Task: estimate the DFT (PBEsol) result for Co₂Si₂Zr [I4/mmm, No. 139] (under an applied pressure of 20 GPa).
Answer: second-order elastic constant C33 469.5 GPa, second-order elastic constant C44 159.4 GPa, Poisson's ratio (Voigt–Reuss–Hill average) 0.278, longitudinal sound velocity vl (polycrystalline) 8.127 km s⁻¹, isotropic aggregate VS 4.510 km s⁻¹ and elastic-constant Debye temperature TD 651.4 K

Q: What does AM05 give for zinc-blende AlAs [F4̄3m, No. 216] (uniaxial [110] strain of -2.4%)?
A: The direction-averaged hole mass mh (harmonic mean) is 0.237 m_e, the energy difference ΔE with respect to the unstrained lattice is 4.570 meV/atom and the axial stress under uniaxial loading (tensile positive) is -2.666 GPa.

Task: estimate the vdW-DF-cx result for C₂GeSi [P4̄m2, No. 115] (uniaxial [001] strain of -1%).
Answer: CBM effective mass 0.30 m_e

Q: What does DFT (r2SCAN) give for α-MoB2 [P6/mmm] (at 15 GPa)?
A: The density of states within about 0.2 eV of the Fermi energy is 0.445 states/eV per atom and the avg. Fermi velocity vF is 7.099 10⁵ m/s.

Q: What does DFT (r2SCAN) give for Al₂Ru [I4/mmm, No. 139]?
A: The volume is 13.7 A^3/atom.

Task: estimate the DFT (r2SCAN) result for Li [Im3̄m, No. 229] (biaxially strained by -2.25% in the (111) plane).
Answer: basal-plane resistivity due to electron-phonon scattering at room temperature 9.934 μΩ-cm, c-axis resistivity due to electron-phonon scattering at room temperature 11.11 μΩ-cm, electron-phonon coupling constant λ 0.482 and electronic mean free path ℓ at room temperature 12.50 nm
Experiment gives unstrained Li (Im-3m) a resistivity of 8.55 μΩ cm (DC). Experiment gives unstrained Li (bcc, Im-3m) a resistivity of 8.55 μΩ cm (273 K). Experiment gives unstrained Li (phase not stated) an electron–phonon coupling constant of 0.41 (empirical, from tunnelling, Tc and specific heat).

Q: What does HSE06@PBE give for wurtzite BeTe?
A: The calculated bandgap is 2.82 eV.
Experiment gives BeTe (F-43m) a band gap of 2.8 eV.

Task: estimate the DFT (PBEsol) result for AuIn2 [Fm-3m] (+0.8% biaxial strain in the (001) plane).
Answer: volume 23.5 A^3/atom
In experiments on unstrained AuIn2 (Fm-3m), the volume is 22.91 Å³/atom (diffraction).

Q: What does r2SCAN+rVV10 give for AlAs₂Ga [R3̄m, No. 166]?
A: The density of states within about 0.2 eV of the Fermi energy is 0.483 states/eV per atom and the avg. Fermi velocity vF is 7.293 10⁵ m/s.

Q: What does DFT (PBEsol) give for full-Heusler LiPd₂Si?
A: The bulk elastic modulus is 159 GPa.

Q: What does PET-OMAD-S (machine-learned potential) give for BiS₂Tl [R3̄m, No. 166] (under an applied pressure of 6 GPa)?
A: The second-order elastic constant C44 is 53.73 GPa, the Poisson's ratio (Voigt–Reuss–Hill average) is 0.334, the longitudinal sound velocity vl (polycrystalline) is 3.601 km s⁻¹, the isotropic aggregate VS is 1.800 km s⁻¹ and the elastic-constant Debye temperature TD is 210.1 K.

Task: estimate the HSE06@PBE result for AlB₂N₃ [I4̄m2, No. 119] (biaxially strained by +1% in the (100) plane).
Answer: calculated bandgap 4.43 eV